[SevenNet-l3i5 (machine-learned potential)] Sn₃CuAg₂ (R-3c): elastic tensor component C11 = 71.90 GPa, elastic tensor component C12 = 74.06 GPa, elastic tensor component C13 = 52.76 GPa, elastic tensor component C33 = 106.0 GPa, elastic tensor component C44 = 23.04 GPa
[rVV10] C₁₉H₁₅NO₆S₄ (P-1): average volume per atom = 10.8 Å³/atom [experimental value: volume 11.40 Å³/atom (300 K, diffraction)]
[r2SCAN] CuRhF₆ (P-31c): total magnetic moment per atom = 0.25 Bohr magnetons per atom
[PBEsol] GaB₄As₃PSb (P1), pressure: 3 GPa: calculated E_gap = 0.78 eV
[r2SCAN] Ge₇S₃SeTe₃ (R3m): heat of formation = -0.08 eV/atom
[r2SCAN] CaSn₂S₃ (P-3m1): average volume per atom = 24.4 Å³/atom
[rev-vdW-DF2] Pt₅Cu (P-62m), shear strain of +5.4% between the [0001] and [1-100] directions: electronic density of states near the Fermi level (within about 0.2 eV) = 1.622 states/eV per atom
[PET-MAD-S 1.6 (machine-learned potential)] PdCu₄ (P4₂/m), (001) biaxial strain, ε = -2.4%: E(ε) − E(0) = 6.353 meV/atom, average in-plane stress (tensile positive) = -3.893 GPa
[rev-vdW-DF2] Bi3SbSe2Te4 (Pm) (remark: doubtful: the gap is so narrow that the bands may be crossed or inverted): calculated lowest direct bandgap = 0.082 eV
[optB88-vdW] PdPtNi₂Si₄ (P1), P1 ordered phase, 67% dissimilar pairs: electronic density of states near the Fermi level (within about 0.4 eV) = 0.310 states/eV per atom
[HSE06] Pb₃SSe₂ (C2/c): average volume per atom = 28.4 Å³/atom
[r²SCAN+D3(BJ)] C16H16N2S4 (P-1), at 2 GPa: average volume per atom = 9.4 Å³/atom
[WC] TaNi₂Al₂Ge (I4/mmm): electronic density of states near the Fermi level (within about 0.4 eV) = 0.328 states/eV per atom
[r2SCAN] CrRuPd₆ (P4/mmm): calculated E_gap = 0.00 eV
[HSE06] In2AlGa2P4As (Cm), +2.4% uniaxial strain along [100], other dimensions held: calculated E_gap = 1.70 eV
[r2SCAN] LaVSe4 (I41/a): average volume per atom = 27.3 Å³/atom